Formula	Space group	System	Theory	Volume per atom [A^3/atom]	experimental value
Os3LuB2	P6/mmm, #191	+0.8% isotropic strain within the (10-10) plane	PET-MAD-S 1.6 (machine-learned potential)	13.2	unstrained Os3LuB2 (P6/mmm): volume = 13.16 Å³/atom (diffraction)
R8 Si	R-3	-	AM05	17.9	Si (Fd-3m): volume = 20.02 Å³/atom (300 K, diffraction)
Be2K2AsSb	P-6m2, #187	-	SCAN	24.9	-
Li2Na2AsBr	R3m, #160	-	DFT (LDA)	23.9	-
AlV4C3 MAX phase	-	+4.5% isotropic strain within the (0001) plane	CHGNet 0.3.0 (machine-learned potential)	11.1	-
NiFe3B2	Fmm2, #42	+2% isotropic strain within the (001) plane	DFT (LDA)	8.5	-
Ca2Mg4AsBi3	P3m1, #156	-	DFT-r2SCAN	28.3	-
AlIn2BN4	Cm, #8	-	PET-OMAD-S (machine-learned potential)	11.5	-
LiMoPO5	Pnma	+0.5% biaxial strain in the (100) plane	SevenNet-0 (machine-learned potential)	11.8	-
Ti2SrBaO6	P4/mmm, #123	-	rigid-ion Morse (force field)	12.4	-
TiTa2Nb2N5	C2/m	-	SevenNet-l3i5 (machine-learned potential)	10.7	-
SiGa	I-4m2, #119	-	DFT-PBE	17.2	-
Ti2ZrHfO8	I-4m2, #119	-	SevenNet-0 (machine-learned potential)	12.6	-
Ir3AgPt	R3m, #160	-	PET-OMAD-S (machine-learned potential)	14.7	-
Nb3TaAs2Sb2	Cm, #8	-	PET-OMAD-S (machine-learned potential)	19.0	-
Zn2LiO3	C2/c, #15	ε_[010] = -0.8%, uniaxial	PET-OMAD-S (machine-learned potential)	9.1	-
zinc-blende SnGe	-	-	MS2	28.4	-
wurtzite GaP	-	+2% isotropic strain within the (10-10) plane	DFT-r2SCAN	21.2	unstrained GaP (F-43m): volume = 20.24 Å³/atom (diffraction)
W2CaBaO8	I-4, #82	-1% isotropic strain within the (001) plane	DFT-PBEsol	14.6	-
Fe2Mn2N	Cmmm, #65	ε_[001] = -1.5%, uniaxial	DFT-PBEsol	10.0	-
TaTiGe4	F222, #22	+1% isotropic strain within the (100) plane	DFT-PBE	16.5	-
Sn3SiGe4	P3m1	-	PET-OMat-S (machine-learned potential)	28.0	-
Ti2CaSrO6	I-42m, #121	-1.2% isotropic strain within the (001) plane	MACE-MPA-0 (machine-learned potential)	11.7	-
AlB3N4	P-6m2, #187	-	DFT (LDA)	10.0	-
NiCoRuSi6	I4mm, #107	under an applied pressure of 1.5 GPa	PET-OMat-S (machine-learned potential)	13.6	-
AlGa4As5	I-4m2, #119	-	DFT (LDA)	22.2	-
YSc3Ni4Sb4	P-43m	at 12 GPa	DFT-r2SCAN	17.7	-
Bh CoPt	P-6m2	at 2 GPa	MEAM (force field)	13.5	CoPt (P4/mmm) at ambient pressure: volume = 13.34 Å³/atom (diffraction)
wurtzite MgTe	P63mc	-3.6% biaxial strain in the (0001) plane	DFT-PBE	32.9	unstrained MgTe (P63mc): volume = 32.42 Å³/atom (diffraction)
PtCoFe6	P4/mmm, #123	ε_[110] = -3%, uniaxial	MACE-MPA-0 (machine-learned potential)	12.3	-
tetragonal TiSrO3	I4/mcm, #140	-	DFT-PBEsol	11.9	volume = 11.84 Å³/atom (diffraction)
AlIn2N3	Cmc21, #36	under an applied pressure of 10 GPa	PBEsol+D3(BJ)	12.8	-